DFT results

LiFeNO4 (P2_12_12_1)
functional: PBE+U
lattice constant a: 4.559 Å
lattice constant b: 5.938 Å
lattice constant c: 9.995 Å

Os (P63/mmc), +1.5% biaxial strain in the (0001) plane
functional: DFT (PBEsol)
lattice constant a: 2.771 Å
lattice constant c: 4.275 Å
density: 22.23 g/cm³
mean distance to the nearest neighbour: 2.670 Å
shortest distance from Os to its first shell of neighbours: 2.670 Å
longest distance from Os to its first shell of neighbours: 2.771 Å
measured: unstrained Os (P63/mmc): density 22.48 g/cm³ (directly measured); unstrained Os (hexagonal, P63/mmc): a = 2.734 Å (298 K)

cubic GeS (Fm-3m), P = 2 GPa
functional: DFT (PBEsol)
lattice constant a: 5.284 Å
density: 4.713 g/cm³
mean distance to the nearest neighbour: 2.642 Å
shortest distance from Ge to another atom: 2.642 Å
measured: GeS (amorphous) at ambient pressure: density 3.31 g/cm³ (freshly precipitated powder)

ordered Ta1.5Nb1.5RuC2 (P-3m1), -1% uniaxial strain parallel to [1-100]
functional: DFT (PBE)
lattice constant a: 3.105 Å
lattice constant c: 18.64 Å
density: 11.36 g/cm³
mean distance to the nearest neighbour: 2.273 Å
shortest distance from Ru to its first shell of neighbours: 2.748 Å
longest distance from Ru to its first shell of neighbours: 3.134 Å

Na3As-type Rb3As (P6_3/mmc), under biaxial strain of +2% in the (0001) plane
functional: DFT (PBE)
lattice constant a: 6.297 Å
lattice constant c: 10.82 Å
density: 2.961 g/cm³
mean distance to the nearest neighbour: 3.561 Å
shortest distance from Rb to its first shell of neighbours: 3.536 Å
longest distance from Rb to its first shell of neighbours: 4.091 Å
measured: unstrained Rb3As (P63/mmc): a = 6.05, c = 10.73 Å (powder, X-ray diffraction)

AuAg3 (Cmmm)
functional: DFT (LDA)
lattice constant a: 5.684 Å
lattice constant b: 8.025 Å
lattice constant c: 2.842 Å
density: 13.33 g/cm³
mean distance to the nearest neighbour: 2.840 Å
shortest distance from Au to its first shell of neighbours: 2.840 Å

Sn2HfS6 (P-3m1), -2% biaxial strain in the (0001) plane
functional: r2SCAN+D3(BJ)
lattice constant a: 3.572 Å
lattice constant c: 17.96 Å
density: 5.088 g/cm³
mean distance to the nearest neighbour: 2.538 Å
shortest distance from Hf to its first shell of neighbours: 2.524 Å
longest distance from Hf to its first shell of neighbours: 2.524 Å

InGaNAs (P3m1), -1.2% uniaxial strain along [0001]
functional: DFT (PBEsol)
lattice constant a: 3.762 Å
lattice constant c: 6.113 Å
density: 6.060 g/cm³
mean distance to the nearest neighbour: 2.127 Å
shortest distance from N to its first shell of neighbours: 1.940 Å
longest distance from N to its first shell of neighbours: 1.940 Å